First-principles data

Mn5SbTe8 in R-3m by r²SCAN+rVV10 -> average volume per atom 26.7 A^3/atom
Li3Ni2Ga3O8 in R-3m by r2SCAN -> ρ_calc 5.57 g/cm3, E_compound − E_competing phases 21 meV/atom, cohesion energy 4.76 eV/atom
Cs2Tl4SbF9 in Cm by r²SCAN+rVV10 -> ρ_calc 6.91 g/cm3, E_compound − E_competing phases 38 meV/atom, cohesion energy 3.71 eV/atom
Pd9In in P4/mmm by PBE -> average volume per atom 15.8 A^3/atom
caesium tetrachloroaluminate (CsAlCl4) in I-4 by r²SCAN+rVV10 -> average volume per atom 29.2 A^3/atom [observed: CsAlCl4 (Pnma): volume 32.35 Å³/atom (diffraction)]
ReCN in P63mc by r2SCAN -> average volume per atom 9.3 A^3/atom
SrSO3 in P21/m by PBE -> E_form -2.16 eV/atom [observed: SrSO3 (phase not stated): formation enthalpy -1177 kJ/mol (298 K)]
potassium hexafluorophosphate (KPF6) in R-3 by r²SCAN+rVV10 -> ρ_calc 3.09 g/cm3, E_compound − E_competing phases -204 meV/atom, cohesion energy 4.29 eV/atom [observed: KPF6 (α, cubic, Pa-3): density 2.591 g/cm³]
NdRuSi3 in I4mm by PBE -> average volume per atom 17.8 A^3/atom
lanthanum orthoborate (LaBO3) in Pm-3m by HSE06 -> calculated energy gap 3.32 eV
KSrSb in P4/nmm by PBE -> average volume per atom 44.7 A^3/atom
ZnNi4O5 in C2/m by spin-polarised G0W0@r²SCAN -> E(lowest empty d) − E_CBM (G0W0, r2SCAN starting point) 0.44 eV
Ce2OsIr3Si4 in P-4m2 by PBE -> E_form -0.96 eV/atom
Na3Nb3O6(BO3)2 in P31m by G0W0 with the Bethe-Salpeter equation (from r²SCAN) (remark: estimated for the indirect exciton, with the direct one at 4.44 eV) -> calculated Eg^opt (G0W0+BSE) 4.25 eV
SrCa2Ag2 in Cmmm by r2SCAN -> ρ_calc 3.92 g/cm3, E_compound − E_competing phases 17 meV/atom, cohesion energy 2.58 eV/atom, DOS at the Fermi level 0.72 per eV per atom
dimolybdenum pentoxide (Mo2O5) in C2/c by HSE06 -> calculated energy gap 1.19 eV